First-principles data

Formula	Space group	System	Functional	Remark	Result	expt.
HfSnO$_4$	P-4m2, #115	at 20 GPa	DFT (PBE)	doubtful	calculated band gap 2.18 eV	-
Sc2GeSiO7	Cm	+3% biaxial strain in the (001) plane, other dimensions held	DFT (PBE)	-	calculated band gap 4.13 eV	-
BiNbO$_4$	Cmmm, #65	-	MACE-MPA-0 (machine-learned potential)	-	volume 14.7 Å³/atom	BiNbO4 (P-1): volume = 13.55 Å³/atom (diffraction)
SnSi$_5$C$_6$	P3m1, #156	+0.75% biaxial strain in the (0001) plane	PBE+D3	-	hole mass (harmonic mean over directions) 0.623 m_e	-
NaMgHBr$_2$	P2/m, #10	-	PW91	-	calculated smallest direct gap 4.014 eV	-
CdPbSeTe	P3m1, #156	-	HSE03	-	calculated smallest direct gap 1.973 eV	-
La$_2$NiTiO$_6$	Fm-3m, #225	-	r2SCAN meta-GGA	not the ground state	magnetic moment 0.20 μB/atom	-
GeSb$_2$SeTe$_3$	-	two-dimensional crystal, +1.5% biaxial strain in its plane	HSE06@PBE	-	calculated band gap 0.41 eV	-
InGaBi2	P4/mmm	+3% biaxial strain in the (001) plane	DFT (PBE)	-	volume 29.0 Å³/atom	-
zinc-blende SnSb	-	-	vdW-DF-cx	-	density of states within about 0.2 eV of the Fermi level 1.046 states/eV per atom; mean Fermi velocity 4.557 10⁵ m/s	-
MgSn$_5$O$_6$	P4mm, #99	-	HSE06@PBE	-	calculated band gap 1.13 eV	-
CaCd$_2$	Imma, #74	-	DFT (PBEsol)	doubtful	lattice constant c 8.356 Å	-
WRu$_3$O$_8$	Cmmm, #65	-	DFT (PBE)	-	density of states within about 0.4 eV of the Fermi level 0.505 states/eV per atom	-
bct C	I4/mmm	-	PET-OMAD-S (machine-learned potential)	-	elastic constant C44 441.2 GPa; Poisson's ratio (Hill average) 0.109; Vickers hardness (empirical estimate) 62.98 GPa; longitudinal speed of sound in a polycrystal 16.82 km/s; transverse speed of sound in a polycrystal 11.14 km/s; elastic Debye temperature 2004 K	C (cubic, Fd-3m): longitudinal speed of sound = 18.108 km/s (298 K, quasi-isotropic); C (diamond, Fd-3m): Poisson's ratio = 0.068 (treated as isotropic solid), microindentation hardness = 78.45 GPa (50 g load), transverse speed of sound = 12.8 km/s, Debye temperature = 1840 K (calorimetric, specific heat)
Mg$_5$S$_2$Se$_2$Te	R3m, #160	-	PET-OMat-S+D3(BJ) (machine-learned potential)	-	shear modulus (Hill average) 15.08 GPa; Young's modulus (Hill average) 41.06 GPa; elastic constant C11 70.90 GPa; elastic constant C12 41.24 GPa; elastic constant C13 35.64 GPa; elastic constant C33 77.07 GPa	-
A15 Cr$_3$Os	-	-	DFT-LDA	-	density of states within about 0.2 eV of the Fermi level 1.394 states/eV per atom	-
GaP	P63mc	on the lattice of GaAs	PET-MAD-S 1.6+D3(BJ) (machine-learned potential)	-	elastic constant C44 39.00 GPa; Poisson's ratio (Hill average) 0.146; longitudinal speed of sound in a polycrystal 5.441 km/s; transverse speed of sound in a polycrystal 3.502 km/s; elastic Debye temperature 405.8 K	unstrained GaP (F-43m): Poisson's ratio = 0.31 (single crystal), longitudinal speed of sound = 6.33 km/s, transverse speed of sound = 3.75 km/s; unstrained GaP (zincblende, F-43m): Debye temperature = 445 K
ordered NiGe$_{0.625}$Si$_{0.375}$	Pm, #6	-	SevenNet-0 (machine-learned potential)	-	lowest optical phonon at the zone centre (negative if imaginary) 56.24 cm⁻¹	-
BaNiF$_4$	Cmc2$_1$, #36	+0.75% uniaxial strain along [100]	DFT (PBEsol)	-	longest distance from Ba to its first shell of neighbours 2.783 Å; mean transverse strain -0.329 %	-
Na$_2$SrGeS$_4$	I-42m, #121	+3% uniaxial strain along [001], other dimensions held	MACE-MPA-0 (machine-learned potential)	-	energy relative to the unstrained cell 3.727 meV/atom; uniaxial stress, positive in tension 1.578 GPa	-
Ru$_4$PbSi$_3$	R3, #146	-	MACE-MPA-0 (machine-learned potential)	-	bulk modulus 152 GPa	-
NbWS$_4$	P-6m2, #187	-0.8% biaxial strain in the (0001) plane	vdW-DF-C09	-	volume 17.7 Å³/atom	-
FeCo$_2$	P-3m1, #164	-	PW91	-	magnetic moment 1.93 μB/atom	-
Mg$_4$GeSiO$_8$	P3m1, #156	+0.8% uniaxial strain along [0001]	WC	-	hole mass (harmonic mean over directions) 3.839 m_e	-